At the LDA level, a (100) film of CrCo5 (about 7 Å thick ({110} on the underlying cubic axes), with Fe for the outermost Co) (remark: doubtful) shows a work function of 4.10 eV.
At the r2SCAN level, the (110) surface of LaY3Ag2 in #123 (d_slab = 7.6 Å) shows a work function of 3.08 eV.
At the HSE06 level, the (100) surface of BaTiPt in #129 (d_slab = 11.3 Å) shows a work function of 2.72 eV.
According to PBEsol, the (001) surface of V2MoO6 in P42/mnm (4.1 Å film) has a work function of 4.25 eV.
At the r2SCAN level, the (001) surface of HfVGe in #129 (d_slab = 21.6 Å) shows a work function of 2.80 eV.
According to HISS, the (100) surface of LaRh2P2 in P4/nmm (8.3 Å film) (remark: doubtful) has a work function of 4.03 eV.
According to rev-vdW-DF2, a nanosheet of 1T-TaS2 (3L) has a work function of 5.29 eV. Experiment gives TaS2 (P-3m1) a work function of 5.2 eV.
According to TASK, the (110) surface of Ta2AuAl in #99 (d_slab = 4.0 Å) has a work function of 4.28 eV.
At the PBEsol level, the (10-10) surface of Sc4AgCu2Ga in #166 (d_slab = 4.0 Å) shows a work function of 3.36 eV.
According to r2SCAN+rVV10, the (0001) surface of RuNi2Cu2 in #166 (d_slab = 10.2 Å) has a work function of 4.71 eV.
At the r2SCAN level, the (11-20) surface of CoNiSn4 in R-3m (4.3 Å film) shows a work function of 4.41 eV.
According to HSE06, the (001) surface of TaSn in #198 (d_slab = 10.8 Å) has a work function of 4.07 eV.
At the PBEsol level, the (111) surface of WIr3 in #221 (d_slab = 4.5 Å) shows a work function of 5.34 eV.
According to HSE06, the (100) surface of SrInP in #129 (d_slab = 8.6 Å) (remark: doubtful) has a work function of 3.41 eV.
According to r2SCAN, the (010) surface of ZrIrGa2 in Cmcm (9.7 Å film) has a work function of 3.87 eV.
At the r2SCAN level, the (100) surface of SrPdRuGe2 in I-4m2 (8.4 Å film) shows a work function of 3.92 eV.
According to HSE06, the (010) surface of BaRh2In5 in #71 (d_slab = 19.5 Å) has a work function of 3.55 eV.
According to BEEF-vdW, the (100) surface of ZrNi2Cu in I4/mmm (7.6 Å film) has a work function of 4.16 eV.
According to r2SCAN, the (100) surface of Cd4FeOSe4 in #82 (d_slab = 9.1 Å) has a work function of 5.03 eV.
At the PBEsol level, the (110) surface of ScAgZn2 in F-43m (11.3 Å film) shows a work function of 4.05 eV.
According to r2SCAN, the (001) surface of Nb6Mo5Ge in #71 (d_slab = 6.8 Å) has a work function of 4.82 eV.
At the HSEsol level, the (110) surface of BaIr8P4 in I4/m (14.6 Å film) shows a work function of 5.30 eV.
At the HSE06 level, the (11-20) surface of LaZnAsN in #186 (d_slab = 6.0 Å) shows a work function of 4.23 eV.
According to PBEsol, the (0001) surface of Au3SnBi3 in #148 (d_slab = 11.3 Å) has a work function of 4.36 eV.
At the LDA level, the (110) surface of AuCuSi in #216 (d_slab = 6.1 Å) shows a work function of 4.94 eV.
According to r2SCAN, a (100) film of Ca2Pd2Bi (about 8 Å thick (on the ordered crystal's own axes)) has a work function of 2.86 eV.
According to r2SCAN+rVV10, the As_Sn defect in a sheet of TiNiSnS3 (site fraction 1/6) (remark: doubtful) has a work function of 4.70 eV.
At the BLYP level, the (10-11) surface of Mg2Pd3Sn3 in P63/mcm (10.9 Å film) shows a work function of 3.65 eV.
At the r2SCAN level, the (10-10) surface of CoAl5 in P-3m1 (9.7 Å film) shows a work function of 4.16 eV.
At the HSEsol level, a (11-20) film of PdAuCuSn2 (about 9 Å thick (on the ordered crystal's own axes), with Sb for the outermost Sn) (remark: doubtful) shows a work function of 4.69 eV.
At the rev-vdW-DF2 level, the (11-20) surface of BaSrPdGa in R3m (8.9 Å film) shows a work function of 3.02 eV.
According to r2SCAN+D3(BJ)-ATM, the (100) surface of YPdAs in #62 (d_slab = 6.9 Å) has a work function of 2.51 eV.